Benchmark for BaZn3V2O8(OH)2 (R-3m)

Volume: calculated: r2SCAN 11.85 Å³/atom | expt.: 12.01 Å³/atom (293 K, diffraction)